Computed values

Within DFT-r2SCAN, Y2Ge2O7 (space group #96) (temperature: 300) is found to have a four-phonon (4ph) share of scattering among the phonons responsible for heat transport at 300 K from the Peierls–Boltzmann equation in r2SCAN of 8.0 % and a Λ50 at 300 K (phonon BTE, r2SCAN) of 39.3 nm.
Within DFT-r2SCAN, mullite-type BiMn2O5 is found to have a V/N of 11.6 A^3/atom. In experiments on it, the volume is 11.59 Å³/atom (diffraction).
Within DFT-r2SCAN, a (111) slab of Pd7Te (space group #225) is found to have a surface energy σ of 1.16 J/m².
Within DFT-r2SCAN, Nd2Ru3IrB4 (space group P-4m2) is found to have a shear modulus of 70 GPa and a Young's modulus of elasticity of 177 GPa.
Within DFT-HSE06, chalcopyrite ZnSiP2 (space group #122) is found to have a BTE-calculated a-axis lattice thermal conductivity κL at T = 300 K at the HSE06 level of 27.21 W m⁻¹ K⁻¹, a κ_lat along the b axis at 300 K from the phonon Boltzmann equation in HSE06 of 27.21 W m⁻¹ K⁻¹, a κL along c at 300 K (HSE06, phonon BTE) of 27.99 W m⁻¹ K⁻¹, a mean free path above which phonons carry half of the heat at 300 K (Boltzmann transport, HSE06) of 518.9 nm, a mean lattice contribution to the thermal conductivity at 300 K with all elements monoisotopic (Boltzmann equation, HSE06) of 28.47 W m⁻¹ K⁻¹ and a Γ_4ph/Γ_total of heat-carrying modes (300 K, BTE, HSE06) of 6.0 %.
zircon-type LuVO4 (space group #141) was studied in DFT-HSE06, where its κL along the highest-κL direction (BTE, HSE06, 300 K) equals 7.39 W m⁻¹ K⁻¹.
Within DFT-r2SCAN, MnP-type PtSi is found to have a shear modulus of 77 GPa and a Young's modulus of elasticity of 202 GPa.
A (211) slab of BeHgSi2Sb4 (space group #82) was studied in DFT-r2SCAN, where its surface energy σ equals 0.54 J/m².
NaPtGe3 (space group I4mm) was studied in Ziman's formula (on r²SCAN's electron-phonon coupling, with PBEsol's spin-orbit correction), where its (1/ρ)(dρ/dT) of the phonon-limited resistivity at 300 K in r2SCAN with any SOC correction equals 0.347 % per K.
Within Boltzmann equation in the hybrid HSE06, with Lu's mass set to 88.9, Lu2BeO4 (space group #62) (temperature: 300, mass of: Lu, mass: 88.9) is found to have an average κL at 300 K (HSE06 BTE, one element's mass modified) of 3.02 W m⁻¹ K⁻¹, a maximum directional κ_lat at T = 300 K from the phonon BTE with HSE06 force constants and an artificial mass for one element of 3.68 W m⁻¹ K⁻¹, a smallest principal value of the HSE06 BTE lattice thermal conductivity tensor at 300 K with the mass of one element artificially altered of 2.58 W m⁻¹ K⁻¹, a lattice thermal conductivity anisotropy ratio κ_max/κ_min at 300 K (BTE, HSE06, one element's mass changed) of 1.43, an average isotopically pure lattice thermal conductivity at 300 K (BTE, HSE06, atomic mass of one element changed) of 3.02 W m⁻¹ K⁻¹ and a phonon ⟨Γ/ω⟩ at 300 K (HSE06, BTE, modified mass for one element) of 7.13 %.
Mn3FeRh2As3 (space group #38) was studied in DFT-r2SCAN, where its bulk modulus B equals 124 GPa.
Within DFT-r2SCAN, Sr3Ir2O9 (space group #167) is found to have a formation energy per atom of -1.86 eV/atom.